Formula; Symmetry; Case; observed; Method; Remark; Result
(11-20) InAl₂N₃ surface; P3m1; 8.1 Å film; -; PBE+D3; -; E_vac − E_CBM 3.97 eV
CrNbO4; I-4m2; -; -; DFT-PBEsol; -; "N(E) within ~0.4 eV of E_F 0.189 states/eV per atom; spin polarisation of the electronic states near the Fermi level 80.07 %; maximum site-projected spin moment 2.712 μB"
(100) SiGeO₄ surface; P-42₁m; 4.4 Å film; -; PBE+D3(BJ); -; computed bandgap energy 3.71 eV
Ba3SnTi2O9; Cmm2; neutral Ba vacancy (site 2 of 2), 30-atom cell; -; DFT-PBEsol; -; "mean outward relaxation of the nearest neighbours around the defect 0.071 Å; maximum host-atom displacement 0.103 Å"
TaWS₄; Cm; -; -; optB88-vdW; -; formation energy from the elements -1.14 eV atom⁻¹
In₄GaSb₅; R3m; -; -; SevenNet-l3i5 (machine-learned potential); -; bulk modulus B 36 GPa
HfTiTe₂Se₂; -; 2D sheet; -; DFT (LDA); -; N(E) within ~0.4 eV of E_F 0.338 states/eV per atom
BiSb₃Te₆; Cm; neutral vacant tellurium site (site 4 of 6), 30-atom cell, from the pure elements; -; PBE+D4; -; E_f 1.33 eV
(111) copper surface; Fm-3m; 16.8 Å film; bulk Cu (Fm-3m): band gap 0 eV (a metal, no gap); DFT-PBE; -; computed bandgap energy 0.00 eV
BaHg; R-3m; -; -; DFT-PBEsol; doubtful; density 8.213 g cm⁻³
corundum (aluminum(III) oxide); -; (0001) surface plane, 4.4 Å film; Al2O3 (R-3c): mean surface energy 1 J/m² (from equilibrium with liquid nickel, sessile drop); DFT-PBE; -; surface energy γ 1.66 J/m^2
K2S; Fm-3m; (111) surface, 17.0 Å film; -; DFT-PBEsol; -; E_vac − E_CBM 1.08 eV
Al2NP; P3m1; (11-20) surface, 3.5 Å film; -; PW91; -; E_vac − E_CBM 3.04 eV
Bi2O2Se; I4/mmm; Sb substituting for Se, 1 in 5; -; DFT-PBE; -; "lattice parameter along the a axis 3.936 Å; c 12.65 Å; ⟨d_NN⟩ (dopant site, 20-fold coordination) 3.619 Å; change in average atomic volume 2.451 %"
GeBi₂Te₄; R3m; -; GeBi2Te4 (R-3m): volume 29.61 Å³/atom (diffraction); rev-vdW-DF2; -; volume 32.6 Å3/atom
(110) RuCoSi₂ surface; P4/mmm; 8.1 Å film; -; DFT-PBEsol; -; N(E) within ~0.2 eV of E_F 0.391 states/eV per atom